At the MS-B86bl level, a copper-for-magnesium substitution (site 1 of 3) in Sc2Mg3SiO8 (space group Cm, No. 8) (1 out of 6) (remark: doubtful: it includes the strain energy of another functional's geometry) shows a substitutional energy of 4.8 eV. According to r²SCAN, the neutral cadmium vacancy (site 5 of 5) in magnesium cadmium sulfide MgCd5S6 (space group P3m1, No. 156) (48 atoms per supercell) has a mean radial displacement of the defect's first coordination shell (positive outward) of -0.083 angstrom and a maximum displacement of a host atom from its unrelaxed position of 0.186 angstrom. At the GGA-PBEsol level, the (100) surface of strontium iridium cobalt silicide SrIrCoSi2 (space group I-4m2, No. 119) (6.0 Å thin film) shows a workfunction of 3.9 eV. At the r²SCAN level, Cd substituting for Ga in rhombohedral LaGaO3 (space group R-3c) (1 in 6) shows a substitutional energy of 4.7 eV. According to r²SCAN, an arsenic-for-nitrogen substitution in strontium calcium nitride SrCa2N2 (space group P-3m1, No. 164) (1 out of 12) has a calculated largest Eg near the Fermi energy of 2.011 eV and a calculated energy of the lowest unoccupied state relative to the highest occupied state of 2.011 eV. According to HSE, an iridium-for-nickel substitution in L12 FeNi3 (space group Pm-3m, No. 221) (1 out of 24) (remark: doubtful) has a net μ_spin per cell of 47.4 Bohr magnetons. According to HSE, the neutral nitrogen vacancy (site 1 of 8) in indium aluminum nitride In7AlN8 (space group P3m1, No. 156) (48 atoms per supercell) (remark: doubtful) has a net μ_spin per cell of 0.001 Bohr magnetons and a highest spin moment of any atom of 0.001 Bohr magnetons. According to PBEsol+SOC, the rubidium plutonium chloride Rb2PuCl6 (space group P-3m1, No. 164) has a magnetic moment of 0.4 μB per atom. At the r²SCAN level, the (11-20) surface of Ir-Rh-Ni-Al compound IrRhNi2Al4 (space group R-3m, No. 166) (6.2 Å thin film) shows a mean nearest-neighbor separation of 2.495 angstrom, a slab thickness between the outermost nuclei of 4.338 angstrom and a minimum interatomic distance of 2.438 angstrom. At the GAM level, Sc4SiTe3 (space group I4/mmm, No. 139) (remark: doubtful: it includes the strain energy of another functional's geometry) shows a formation energy per atom of -0.5 eV per atom. At the rVV10 level, a sheet of PdF4 (space group Cmce) (3 layers) shows a N(E) within ~0.2 eV of EF of 0.724 states/eV per atom. According to HISS, Ta2Co3Si (space group P63/mmc) has a calculated E_gap of 0.0 eV. At the r²SCAN level, the (100) surface of Mn-Fe compound Mn3Fe4 (space group I4mm, No. 107) (3.7 Å thin film) (remark: doubtful) shows a workfunction of 3.9 eV. At the rVV10 level, In3SeF7 (space group P3m1, No. 156) (remark: without LO-TO splitting) shows a highest phonon wavenumber at q = 0 (without LO–TO splitting) of 417 1/cm. At the BEEF-vdW level, a hafnium-for-vanadium substitution in AlB2-type vanadium diboride (1 out of 8) shows a substitutional energy of 0.0 eV. According to r²SCAN, a boron-for-silicon substitution in cadmium silicon phosphide chalcopyrite (with 10% boron) has a unit-cell edge length a of 5.672 angstrom, a c of 10.35 angstrom, a ⟨d⟩ from the doped site to its 4 NNs of 2.024 angstrom and an atomic volume change ΔΩ/Ω0 of -2.065 %. At the HSE level, the neutral manganese vacancy in zirconium manganese iron phosphide ZrMnFeP2 (space group I-4m2, No. 119) (25 atoms per supercell) shows a N(E) within ~0.4 eV of EF of 0.337 states/eV per atom. According to WC, the (11-20) surface of Nb-Cu compound NbCu2 (space group P6/mmm, No. 191) (10.6 Å thin film) (remark: doubtful: it includes the strain energy of another functional's geometry) has a surface energy per unit area of 2.7 J/m^2. At the HSE level, a lithium-for-indium substitution in monoclinic indium niobate (1 out of 8) shows a substitutional energy of 4.2 eV. At the SG4 level, a zinc-for-copper substitution in HgCuAgGeS4 (space group I-4, No. 82) (1 out of 4) shows a substitutional energy of -0.1 eV. At the GGA-PBEsol level, Sc2La2O4SeS (space group Amm2, No. 38) shows a calculated E_gap of 2.3 eV. According to GGA-PBEsol, PdPt5Ge2Si (space group Amm2, No. 38) has a formation energy per atom of -0.5 eV per atom. According to mBEEF, the (100) surface of BaYNO (space group Pca21) (10.7 Å film) has an electron affinity of 1.5 eV. As measured, undoped CaTa4O11 (P6322) has a band gap of 4.5 eV (optical transmission). According to HSE, S substituting for O (site 3 of 3) in CaTa4O11 (space group P6322) (1 in 22) has a calculated largest Eg near the Fermi energy of 3.663 eV and a calculated energy of the lowest unoccupied state relative to the highest occupied state of 3.663 eV. According to GGA-PBEsol, the Mg-Rh compound Mg2Rh (space group I4/mmm, No. 139) has a V/N of 17 Å3/atom. According to HSE, the (110) surface of lanthanum nickel germanide LaNiGe2 (space group Pnma, No. 62) (9.0 Å thin film) has a workfunction of 3.8 eV. At the GW (G0W0 from PBEsol) level, the neutral sulfur vacancy in rubidium nickel sulfide Rb2Ni3S4 (space group Fmmm, No. 69) (36 atoms per supercell) shows a calculated largest Eg near the Fermi energy of 1.489 eV and a calculated energy of the lowest unoccupied state relative to the highest occupied state of 1.489 eV. According to r²SCAN+D3(BJ)-ATM, a copper-for-zinc substitution in ZnAu2At4 (space group P-42m, No. 111) (1 out of 4) has a substitutional energy of 1.2 eV. According to r²SCAN, a 2D sheet of TiP2O6F2 (space group P-3, No. 147) (number of layers: 2) has a VBM depth below vacuum of 8.7 eV. At the HSE level, the neutral oxygen vacancy (site 3 of 3) in strontium lanthanum oxide Sr3La4O9 (space group R3, No. 146) (32 atoms per supercell) shows a calculated largest Eg near the Fermi energy of 3.009 eV and a calculated energy of the lowest unoccupied state relative to the highest occupied state of 0.593 eV. At the r²SCAN+D3(BJ) level, a bromine-for-sulfur substitution (next to 3 Mo) in MoW3S2Se6 (space group P3m1, No. 156) (with 25% bromine) shows a unit-cell edge length a of 3.271 angstrom, a c of 26.05 angstrom, a ⟨d⟩ from the doped site to its 3 NNs of 2.694 angstrom and an atomic volume change ΔΩ/Ω0 of 1.384 %. At the HSE level, the La-Sc-Al compound LaScAl2 (space group P4/mmm, No. 123) shows a calculated E_gap of 0.0 eV.